First-principles data

formula	symmetry	system	functional	remark	result	experiment
CaMgPb₂Sr₂	Pmc2₁	m/n superlattice, m = 1, n = 1	SevenNet-0 (machine-learned potential)	-	isotropic shear modulus μ (Hill approximation) 12.36 GPa; polycrystalline Young's modulus (Hill) 32.70 GPa; maximum phonon frequency at Γ (simulation cell) 159.5 1/cm; Hill-averaged Poisson ratio 0.322; aggregate compressional wave velocity VP 2.978 km/s; aggregate shear-wave velocity VS 1.525 km/s	-
MgZnC	F-43m	1 + 1 superlattice	SevenNet-l3i5 (machine-learned potential)	-	isotropic shear modulus μ (Hill approximation) 73.68 GPa; polycrystalline Young's modulus (Hill) 184.3 GPa; maximum phonon frequency at Γ (simulation cell) 432.3 1/cm; Hill-averaged Poisson ratio 0.251; aggregate compressional wave velocity VP 6.902 km/s; aggregate shear-wave velocity VS 3.982 km/s	-
HfZrGa2Sn4	Cmmm	1 + 1 superlattice	PET-OMAD-S (machine-learned potential)	-	isotropic shear modulus μ (Hill approximation) 25.29 GPa; polycrystalline Young's modulus (Hill) 69.42 GPa; Hill-averaged Poisson ratio 0.372; aggregate compressional wave velocity VP 3.751 km/s; aggregate shear-wave velocity VS 1.691 km/s; θD^el 206.6 K	-
BaLu₂O₂	I4/mmm	-	SevenNet-0 (machine-learned potential)	-	isotropic shear modulus μ (Hill approximation) 15.38 GPa; polycrystalline Young's modulus (Hill) 41.58 GPa; elastic constant C11 70.28 GPa; elastic constant C12 52.61 GPa; elastic constant C13 32.66 GPa; elastic constant C33 55.84 GPa	-
Re2AlGaSi2	P4mm	1 + 1 superlattice	PET-OMAD-S (machine-learned potential)	-	isotropic shear modulus μ (Hill approximation) 145.2 GPa; polycrystalline Young's modulus (Hill) 351.6 GPa; maximum phonon frequency at Γ (simulation cell) 472.0 1/cm; Hill-averaged Poisson ratio 0.210; aggregate compressional wave velocity VP 6.058 km/s; aggregate shear-wave velocity VS 3.668 km/s	-
Pt₂Si₄TiZr	C2/m	m/n superlattice, m = 2, n = 2	SevenNet-0 (machine-learned potential)	doubtful: it relaxed to a cell whose proportions differ from the given one's by over 8%	isotropic shear modulus μ (Hill approximation) 28.90 GPa; polycrystalline Young's modulus (Hill) 81.38 GPa; Hill-averaged Poisson ratio 0.408; aggregate compressional wave velocity VP 4.693 km/s; aggregate shear-wave velocity VS 1.850 km/s; θD^el 248.9 K	-
MnPd2Pt2Ni3	I4mm	1 + 1 superlattice	PET-OMat-S (machine-learned potential)	-	isotropic shear modulus μ (Hill approximation) 70.02 GPa; polycrystalline Young's modulus (Hill) 182.8 GPa; maximum phonon frequency at Γ (simulation cell) 240.6 1/cm; Hill-averaged Poisson ratio 0.305; aggregate compressional wave velocity VP 4.423 km/s; aggregate shear-wave velocity VS 2.343 km/s	-
LaCuInGa2	Imm2	-	PET-MAD-S 1.6 (machine-learned potential)	-	isotropic shear modulus μ (Hill approximation) 36.33 GPa; polycrystalline Young's modulus (Hill) 92.56 GPa; Hill-averaged Poisson ratio 0.274; aggregate compressional wave velocity VP 3.977 km/s; aggregate shear-wave velocity VS 2.219 km/s; θD^el 268.5 K	-
rock-salt CaO	Fm-3m	-	rigid-ion Morse (force field)	-	isotropic shear modulus μ (Hill approximation) 65.92 GPa; polycrystalline Young's modulus (Hill) 167.2 GPa; elastic constant C11 269.3 GPa; elastic constant C12 45.61 GPa; elastic constant C44 45.59 GPa; Hill-averaged Poisson ratio 0.268	shear modulus = 80.59 GPa (lime, 298 K), Young's modulus = 181 GPa (polycrystal, 273 K), C11 = 221.89 GPa (rock salt, 298 K, sound velocities), C12 = 62 GPa, C44 = 81 GPa (single crystal, single-crystal ultrasonics), Poisson's ratio = 0.21 (lime)
AsFrZn	P6̄m2	-	HSE06	-	isotropic shear modulus μ (Hill approximation) 20.36 GPa; polycrystalline Young's modulus (Hill) 50.08 GPa; elastic constant C11 80.91 GPa; elastic constant C12 23.84 GPa; elastic constant C13 7.13 GPa; elastic constant C33 51.72 GPa	-
CoInMgNi	F4̄3m	-	PET-OMat-S (machine-learned potential)	-	isotropic shear modulus μ (Hill approximation) 46.24 GPa; polycrystalline Young's modulus (Hill) 121.9 GPa; elastic constant C11 136.1 GPa; elastic constant C12 99.38 GPa; elastic constant C44 84.29 GPa; Hill-averaged Poisson ratio 0.318	-
LiNaS₄Ti₂	P2₁/m	m/n superlattice, m = 2, n = 2	SevenNet-l3i5 (machine-learned potential)	-	isotropic shear modulus μ (Hill approximation) 32.13 GPa; polycrystalline Young's modulus (Hill) 81.52 GPa; Hill-averaged Poisson ratio 0.269; aggregate compressional wave velocity VP 5.777 km/s; aggregate shear-wave velocity VS 3.249 km/s; θD^el 416.0 K	-
AlB2-type B₂Lu	P6/mmm	-	SevenNet-0 (machine-learned potential)	-	isotropic shear modulus μ (Hill approximation) 106.8 GPa; polycrystalline Young's modulus (Hill) 262.8 GPa; elastic constant C11 332.5 GPa; elastic constant C12 91.73 GPa; elastic constant C13 90.37 GPa; elastic constant C33 258.1 GPa	-
AuLa₂LiO₂STe	Pmm2	m/n superlattice, m = 1, n = 1	MACE-MPA-0+D3(BJ) (machine-learned potential)	-	isotropic shear modulus μ (Hill approximation) 31.66 GPa; polycrystalline Young's modulus (Hill) 82.04 GPa; maximum phonon frequency at Γ (simulation cell) 443.1 1/cm; Hill-averaged Poisson ratio 0.296; aggregate compressional wave velocity VP 3.865 km/s; aggregate shear-wave velocity VS 2.081 km/s	-
Ba₂PdSr₃	Immm	-	MACE-MPA-0 (machine-learned potential)	-	isotropic shear modulus μ (Hill approximation) 7.61 GPa; polycrystalline Young's modulus (Hill) 19.35 GPa; Hill-averaged Poisson ratio 0.272; aggregate compressional wave velocity VP 2.612 km/s; aggregate shear-wave velocity VS 1.462 km/s; θD^el 131.4 K	-
CuLiP₂Sr₂	Pmm2	m/n superlattice, m = 1, n = 1	PBEsol	-	isotropic shear modulus μ (Hill approximation) 39.13 GPa; polycrystalline Young's modulus (Hill) 95.57 GPa; Hill-averaged Poisson ratio 0.221; aggregate compressional wave velocity VP 5.178 km/s; aggregate shear-wave velocity VS 3.098 km/s; θD^el 370.6 K	-
wurtzite ZnO	P63mc	-	PET-OMat-S+D3(BJ) (machine-learned potential)	-	isotropic shear modulus μ (Hill approximation) 43.44 GPa; polycrystalline Young's modulus (Hill) 117.7 GPa; elastic constant C11 194.8 GPa; elastic constant C12 111.1 GPa; elastic constant C13 100.3 GPa; elastic constant C33 207.7 GPa	shear modulus = 44.2 GPa, Young's modulus = 123.5 GPa (ceramic, pore-free), C11 = 209.7 GPa (single crystal, 300 K), C12 = 121.1 GPa (zincite, single crystal, 298 K), C13 = 105.1 GPa (single crystal), C33 = 211 GPa
FePd5	Cmmm	-	EAM (force field)	-	isotropic shear modulus μ (Hill approximation) 55.19 GPa; polycrystalline Young's modulus (Hill) 151.5 GPa; maximum phonon frequency at Γ (simulation cell) 224.1 1/cm; Hill-averaged Poisson ratio 0.372; aggregate compressional wave velocity VP 4.874 km/s; aggregate shear-wave velocity VS 2.198 km/s	-
AgLaPdPtAl2	P2/m	1 + 1 superlattice	SevenNet-l3i5 (machine-learned potential)	-	isotropic shear modulus μ (Hill approximation) 24.49 GPa; polycrystalline Young's modulus (Hill) 67.91 GPa; Hill-averaged Poisson ratio 0.387; aggregate compressional wave velocity VP 3.959 km/s; aggregate shear-wave velocity VS 1.703 km/s; θD^el 212.0 K	-
GdZr2Pd2	I4/mmm	-	PET-OMat-S (machine-learned potential)	-	isotropic shear modulus μ (Hill approximation) 31.98 GPa; polycrystalline Young's modulus (Hill) 86.51 GPa; elastic constant C11 150.1 GPa; elastic constant C12 65.80 GPa; elastic constant C13 76.75 GPa; elastic constant C33 141.1 GPa	-
InPtSi	P4/nmm	-	SevenNet-l3i5 (machine-learned potential)	-	isotropic shear modulus μ (Hill approximation) 12.55 GPa; polycrystalline Young's modulus (Hill) 36.03 GPa; elastic constant C11 128.2 GPa; elastic constant C12 73.40 GPa; elastic constant C13 81.49 GPa; elastic constant C33 114.8 GPa	-
Zn4TeSSe2	I-4	1 + 1 superlattice	PET-OMat-S (machine-learned potential)	-	isotropic shear modulus μ (Hill approximation) 26.83 GPa; polycrystalline Young's modulus (Hill) 69.07 GPa; maximum phonon frequency at Γ (simulation cell) 265.4 1/cm; Hill-averaged Poisson ratio 0.287; aggregate compressional wave velocity VP 4.247 km/s; aggregate shear-wave velocity VS 2.320 km/s	-
NaPoSSe	I4̄m2	m/n superlattice, m = 1, n = 1	PET-MAD-S 1.6 (machine-learned potential)	-	isotropic shear modulus μ (Hill approximation) 22.18 GPa; polycrystalline Young's modulus (Hill) 57.11 GPa; maximum phonon frequency at Γ (simulation cell) 244.5 1/cm; Hill-averaged Poisson ratio 0.288; aggregate compressional wave velocity VP 3.651 km/s; aggregate shear-wave velocity VS 1.993 km/s	-
PtTa₃	Pm3̄n	-	PET-MAD-S 1.6 (machine-learned potential)	-	isotropic shear modulus μ (Hill approximation) 36.21 GPa; polycrystalline Young's modulus (Hill) 101.9 GPa; elastic constant C11 316.2 GPa; elastic constant C12 115.0 GPa; elastic constant C44 15.23 GPa; maximum phonon frequency at Γ (simulation cell) 254.8 1/cm	-
Cu2InAlS2Te2	P1	-	PET-MAD-S 1.6 (machine-learned potential)	-	isotropic shear modulus μ (Hill approximation) 24.94 GPa; polycrystalline Young's modulus (Hill) 65.74 GPa; maximum phonon frequency at Γ (simulation cell) 403.2 1/cm; Hill-averaged Poisson ratio 0.318; aggregate compressional wave velocity VP 4.273 km/s; aggregate shear-wave velocity VS 2.208 km/s	-
BiHf₃InMnZr₃	P3	m/n superlattice, m = 2, n = 2	MACE-MPA-0 (machine-learned potential)	-	isotropic shear modulus μ (Hill approximation) 43.19 GPa; polycrystalline Young's modulus (Hill) 113.2 GPa; Hill-averaged Poisson ratio 0.311; aggregate compressional wave velocity VP 3.951 km/s; aggregate shear-wave velocity VS 2.071 km/s; θD^el 247.0 K	-
IrGe	P63/mmc	-	PET-OMat-S (machine-learned potential)	-	isotropic shear modulus μ (Hill approximation) 63.33 GPa; polycrystalline Young's modulus (Hill) 170.4 GPa; elastic constant C11 216.3 GPa; elastic constant C12 160.0 GPa; elastic constant C13 132.5 GPa; elastic constant C33 407.2 GPa	-
Ta4Nb2Mo3W3	R-3m	1 + 1 superlattice	PET-OMAD-S (machine-learned potential)	-	isotropic shear modulus μ (Hill approximation) 71.40 GPa; polycrystalline Young's modulus (Hill) 193.7 GPa; elastic constant C11 335.7 GPa; elastic constant C12 184.3 GPa; elastic constant C13 166.6 GPa; elastic constant C33 316.7 GPa	-
AlCuPt₂W₂	P2₁/m	m/n superlattice, m = 2, n = 2	MACE-MPA-0 (machine-learned potential)	-	isotropic shear modulus μ (Hill approximation) 64.11 GPa; polycrystalline Young's modulus (Hill) 173.7 GPa; Hill-averaged Poisson ratio 0.354; aggregate compressional wave velocity VP 4.250 km/s; aggregate shear-wave velocity VS 2.020 km/s; θD^el 274.7 K	-
LiLuPdSi	F4̄3m	-	SevenNet-0 (machine-learned potential)	-	isotropic shear modulus μ (Hill approximation) 9.38 GPa; polycrystalline Young's modulus (Hill) 27.17 GPa; elastic constant C11 91.03 GPa; elastic constant C12 87.38 GPa; elastic constant C44 23.23 GPa; maximum phonon frequency at Γ (simulation cell) 370.2 1/cm	-
FrKAgAuTe2	P-3m1	2 + 2 superlattice	PBEsol	-	isotropic shear modulus μ (Hill approximation) 15.91 GPa; polycrystalline Young's modulus (Hill) 40.42 GPa; elastic constant C11 78.48 GPa; elastic constant C12 37.76 GPa; elastic constant C13 11.61 GPa; elastic constant C33 29.34 GPa	-
Au₂Li₂SSe	Amm2	m/n superlattice, m = 1, n = 1	PET-OMAD-S (machine-learned potential)	-	isotropic shear modulus μ (Hill approximation) 9.31 GPa; polycrystalline Young's modulus (Hill) 25.08 GPa; maximum phonon frequency at Γ (simulation cell) 414.5 1/cm; Hill-averaged Poisson ratio 0.346; aggregate compressional wave velocity VP 2.528 km/s; aggregate shear-wave velocity VS 1.225 km/s	-